Calculated properties

Mg$_{2}$PI in P3m1
functional: PBE+D3(BJ)
remark: doubtful
m$_{h}$* (harmonic average over directions): 0.475 mₑ

Ga$_{2}$PAs in P3m1, cell parameters taken from In$_{2}$PAs
functional: PET-OMAD-S (machine-learned potential)
polycrystalline shear modulus in the Voigt-Reuss-Hill approximation: 30.14 GPa
Young's modulus (Voigt–Reuss–Hill average): 63.23 GPa
elastic tensor component C$_{11}$: 64.46 GPa
elastic tensor component C$_{12}$: 4.69 GPa
elastic tensor component C$_{13}$: 0.15 GPa
elastic tensor component C$_{33}$: 71.45 GPa

beta-tridymite SiO$_{2}$ in P6$_{3}$/mmc, uniaxial ε_[0001] = +1.6%, ε$_{⊥}$ = 0
functional: DFT-PBEsol
calculated band gap: 5.34 eV
observed: unstrained SiO2 (phase not stated): band gap = 9.0 eV (indirect)

Hg$_{4}$Se$_{3}$Te in P3m1
functional: DFT-r2SCAN
K$_{0}$: 47 GPa

hafnium titanium sulfide (HfTiS$_{4}$) in P2/m, [010], [001] shear strain component = +1.5%
functional: PBE+D3(BJ)
lowest Γ-point phonon frequency excluding acoustic modes (imaginary reported as negative): -78.06 1/cm

tantalum niobium phosphide (TaNb$_{3}$P$_{4}$) in Pmm2
functional: MACE-MPA-0+D3(BJ) (machine-learned potential)
ΔE$_{f}$: -1.05 eV/atom

rocksalt YAs in Fm$\bar{3}$m
functional: MACE-MPA-0 (machine-learned potential)
volume: 24.9 A^3/atom
observed: volume = 24.21 Å³/atom (diffraction)

monoclinic LaTaO$_{4}$
functional: DFT-PBEsol
lattice constant a: 7.627 angstrom
unit cell dimension b: 5.531 angstrom
lattice parameter c: 7.786 angstrom
density ρ: 7.908 g/cc
average distance from each atom to its closest neighbor: 2.030 angstrom
conventional unit cell angle β: 101.0 degrees
observed: a = 7.701, b = 5.561 Å (monoclinic P21/c, ceramic, powder XRD, on the paper's own axes)

calcium lanthanum niobium oxide (CaLa$_{2}$NbO$_{6}$) in P2$_{1}$/c
functional: DFT-PBEsol
density ρ: 6.085 g/cc
average distance from each atom to its closest neighbor: 2.130 angstrom
lattice constant a: 5.713 angstrom
unit cell dimension b: 5.948 angstrom
lattice parameter c: 9.903 angstrom
conventional unit cell angle β: 124.7 degrees

indium gallium aluminum nitride (InGa$_{3}$Al$_{2}$N$_{6}$) in Cm, +2% (001) biaxial strain
functional: DFT-r2SCAN
longest center-to-vertex distance in the Ga coordination polyhedron: 2.027 angstrom
relative change in the (001) interplanar spacing: -1.121 %

Al$_{5}$P$_{3}$As$_{2}$ in Imm2
functional: DFT-PBEsol
lowest Γ-point phonon frequency excluding acoustic modes (imaginary reported as negative): 82.65 1/cm

Ti in Fm$\bar{3}$m
functional: AM05
D(E$_{F}$): 1.637 states/eV per atom
average Fermi velocity: 3.611 10⁵ m/s

intermetallic FeCo$_{2}$Ni$_{3}$ in C2/m, under 5 GPa pressure
functional: DFT (LDA)
D(E$_{F}$): 1.193 states/eV per atom
spin polarization near the Fermi level: -68.60 %
maximum local spin moment: 2.489 Bohr magnetons

niobium aluminum nitride (NbAlN$_{2}$) in P$\bar{3}$m1, -2.4% (0001) biaxial strain
functional: DFT-PBE
relative change in the (0001) interplanar spacing: 0.731 %

Ga4Se3S in P3m1, -4.5% biaxial strain in the (0001) plane
functional: r²SCAN+D3(BJ)
m$_{h}$* (harmonic average over directions): 0.442 mₑ
E$_{strain}$: 44.87 meV atom⁻¹
average of the two in-plane principal stresses (tension taken as positive): -7.157 GPa

Sn$_{2}$GeSi in P$\bar{4}$m2, -1% (001) biaxial strain
functional: PET-OMat-S (machine-learned potential)
E$_{strain}$: 1.513 meV atom⁻¹
average of the two in-plane principal stresses (tension taken as positive): -0.847 GPa

manganese cobalt gallium silicide (Mn$_{3}$Co$_{6}$Ga$_{2}$Si) in I4/mmm, +1% (001) biaxial strain
functional: PW91
DOS within ~0.4 eV of E$_{F}$: 0.466 states/eV per atom
spin polarization near the Fermi level: 72.87 %
maximum local spin moment: 2.728 Bohr magnetons

CoMgAl4O8 in F-43m
functional: PET-OMat-S (machine-learned potential)
K$_{0}$: 183 GPa

GeO, 2D slab
functional: DFT-PBE
remark: without LO-TO splitting
maximum zone-center phonon frequency (no LO-TO splitting): 553 1/cm

beta-SrBr$_{2}$
functional: HSE06@PBE
calculated smallest direct gap: 5.634 eV

palladium tungsten selenide (PdWSe$_{4}$) in P2/m
functional: rev-vdW-DF2
volume: 21.2 A^3/atom

V$_{6}$SiAs in Pm$\bar{3}$
functional: SCAN
DOS within ~0.2 eV of E$_{F}$: 0.979 states/eV per atom

Ge$_{2}$Ga$_{2}$O$_{5}$ in P$\bar{3}$m1
functional: DFT-PBE
conduction-band effective mass: 0.95 mₑ

intermetallic CoCu$_{3}$ in Pmmm
functional: DFT-PBE
magnetization M: 0.37 μB per atom

Ca4SnAs in I4mm
functional: PBE+D3
ΔE$_{f}$: -0.74 eV/atom

vanadium molybdenum oxide (VMoO$_{5}$) in I4mm
functional: DFT-PBEsol
DOS within ~0.2 eV of E$_{F}$: 0.287 states/eV per atom

lead cadmium telluride (PbCdTe$_{2}$) in Pmn2$_{1}$
functional: PET-MAD-S 1.6 (machine-learned potential)
polycrystalline shear modulus in the Voigt-Reuss-Hill approximation: 11.78 GPa
Young's modulus (Voigt–Reuss–Hill average): 31.87 GPa

NbTe₄W, nanosheet
functional: DFT-r2SCAN
DOS within ~0.2 eV of E$_{F}$: 0.572 states/eV per atom

CsCl-type CsBr in Pm$\bar{3}$m
functional: DFT-PBE
conduction-band effective mass: 0.32 mₑ

Ge$_{2}$InSbTe$_{5}$ in P3m1, -0.8% [1$\bar{1}$00] uniaxial strain
functional: r²SCAN+rVV10
calculated band gap: 0.00 eV

AlBNP in P3m1, -2% (0001) biaxial strain
functional: DFT-r2SCAN
m$_{h}$* (harmonic average over directions): 0.373 mₑ
E$_{strain}$: 14.01 meV atom⁻¹
average of the two in-plane principal stresses (tension taken as positive): -10.04 GPa

laurite (RuS$_{2}$), -1.5% (001) biaxial strain
functional: PET-OMat-S (machine-learned potential)
E$_{strain}$: 9.181 meV atom⁻¹
average of the two in-plane principal stresses (tension taken as positive): -6.674 GPa